| crystal | space group | case | functional | remark | result | experiment |
|---|---|---|---|---|---|---|
| ordered Cd$_{0.2}$Mg$_{0.6}$Zn$_{0.2}$S$_{0.4}$Te$_{0.6}$ | No. 8 | - | r²SCAN+rVV10 | - | energy of formation -1.0 eV/atom | - |
| Nb$_{4}$Ti$_{2}$Mo$_{3}$ intermetallic | No. 164 | - | r2SCAN meta-GGA | - | phonon-limited resistivity at 300 K 42 μΩ cm | - |
| La$_{2}$InSn$_{3}$Al$_{4}$ intermetallic | No. 38 | - | rMS-RPBEl | - | volume 25 Å³/atom | - |
| CsBa$_{2}$O$_{6}$At | No. 148 | - | HISS | - | lowest optical phonon at the zone centre (negative if imaginary) 66.77 cm⁻¹ | - |
| LaCu intermetallic | No. 166 | - | DFT (PBEsol) | doubtful | mean Fermi velocity 3.054 10⁵ m/s; Drude plasma energy (mean over directions) 3.716 eV; Drude plasma energy (in the basal plane) 3.942 eV | - |
| ordered Cd$_{0.25}$Hg$_{0.25}$Zn$_{0.5}$Se | No. 156 | - | HSE06 hybrid DFT | without LO-TO splitting | top optical phonon 224 cm-1 | - |
| Pb$_{3}$CdSe$_{2}$Te$_{2}$ | No. 160 | - | mBEEF | - | calculated band gap 0.6 eV | - |
| niobium germanide (Nb$_{2}$Ge$_{3}$) | No. 139 | - | optPBE-vdW | - | volume 17 Å³/atom | - |
| Na2SrGeCl6 | R3 | - | DD-r²SCANH | - | calculated band gap 6.6 eV | - |
| V$_{3}$Mo$_{5}$ intermetallic | No. 229 | - | mBEEF | - | density of states within about 0.2 eV of the Fermi level 0.510 states/eV per atom | - |
| ordered V$_{2}$In$_{0.5}$Ga$_{0.5}$C | No. 187 | - | r2SCAN meta-GGA | - | resistivity from phonons at 300 K (in the basal plane) 22.39 μΩ cm; resistivity from phonons at 300 K (along c) 55.22 μΩ cm; electron-phonon coupling constant λ 0.351; electrons' mean free path at 300 K 5.004 nm | - |
| Cs$_{2}$HgGeSe$_{4}$ | No. 121 | - | HSE12 | - | volume 34 Å³/atom | - |
| CdAl$_{2}$Se$_{4}$ (cadmium aluminum selenide) | No. 121 | - | r2SCAN meta-GGA | - | volume 26 Å³/atom | CdAl2Se4 (I-4): volume 25.20 Å³/atom (diffraction) |
| In2GeO | R-3m | - | AM05 | doubtful | density of states within about 0.2 eV of the Fermi level 0.315 states/eV per atom | - |
| Pd$_{10}$ZnIn intermetallic | No. 12 | - | HSE06 hybrid DFT | - | density of states within about 0.4 eV of the Fermi level 0.733 states/eV per atom | - |
| Cu2SiTe3 | Cm | - | HSE06 hybrid DFT | - | volume 26 Å³/atom | - |
| ordered Ga$_{0.5}$Al$_{0.5}$BN$_{2}$ | No. 38 | - | DFT (PBEsol) | - | longitudinal speed of sound in a polycrystal 10.69 km/s; transverse speed of sound in a polycrystal 6.363 km/s; elastic Debye temperature 1039 K | - |
| W$_{2}$RuNi intermetallic | No. 123 | - | DFT (PBEsol) | - | energy of formation 0.0 eV/atom | - |
| rhombohedral perovskite lanthanum aluminate | - | - | r²SCAN+D3(BJ) | - | static permittivity 26 | static permittivity 23 (rhombohedral perovskite, 298 K) |
| ordered Ba$_{0.5}$Ca$_{0.5}$As | No. 187 | uniaxial ε_[1$\bar{1}$00] = +2%, ε$_{⊥}$ = 0 | PET-OMat-S+D3(BJ) (machine-learned potential) | - | energy relative to the unstrained cell 2.330 meV/atom; uniaxial stress, positive in tension 1.232 GPa | - |
| MoPt2-type WPt$_{2}$ | - | uniaxial strain ε = -2.25% along [100] | r²SCAN+SOC | - | volume 15 Å³/atom | - |
| Cd$_{5}$HgSe$_{4}$Te$_{2}$ | No. 156 | - | DFT (PBEsol) | - | lowest optical phonon at the zone centre (negative if imaginary) 18.10 cm⁻¹; mean lattice thermal conductivity at 300 K 2.116 W/(m K); lattice thermal conductivity across the c axis at 300 K 2.260 W/(m K); mean lattice thermal conductivity at 300 K with a single isotope of each element 2.137 W/(m K) | - |
| Mg$_{3}$Zr$_{2}$ intermetallic | No. 166 | - | TM | - | volume 23 Å³/atom | - |
| CaLa$_{2}$Ga$_{3}$ intermetallic | No. 123 | uniaxial strain ε = +2.4% along [001] | DFT (PBEsol) | doubtful | energy relative to the unstrained cell 1.374 meV/atom | - |
| LiGaTe2 | I4/mcm | - | r2SCAN meta-GGA | - | energy of formation -0.6 eV/atom | - |
| SrCu$_{2}$ intermetallic | No. 227 | - | PET-MAD-S 1.6 (machine-learned potential) | - | bulk modulus 55 GPa | - |
| zirconium niobium silicide (ZrNbSi$_{2}$) | No. 11 | - | r2SCAN meta-GGA | - | energy of formation -0.8 eV/atom | - |
| AlSiS | No. 166 | - | r²SCAN+D3(BJ) | - | lattice constant a 3.689 Å; lattice constant c 32.45 Å; density 2.271 g/cm³; mean distance to the nearest neighbour 2.321 Å; shortest distance from Al to its first shell of neighbours 2.335 Å; longest distance from Al to its first shell of neighbours 2.419 Å | - |
| MgZn5Se6 | P3m1 | - | r2SCAN meta-GGA | without LO-TO splitting | top optical phonon 328 cm-1 | - |
| Heusler Ni$_{2}$ZnGe | - | - | HSE06 hybrid DFT | - | calculated band gap 0.0 eV | - |
| calcium zinc tin nitride (Ca$_{2}$ZnSnN) | No. 123 | - | MACE-MPA-0 (machine-learned potential) | without LO-TO splitting | top optical phonon 734 cm-1 | - |
| GaN (gallium nitride) | No. 36 | - | HSE06 hybrid DFT | - | calculated band gap 3.2 eV | GaN (P63mc): band gap 3.5 eV (bulk) |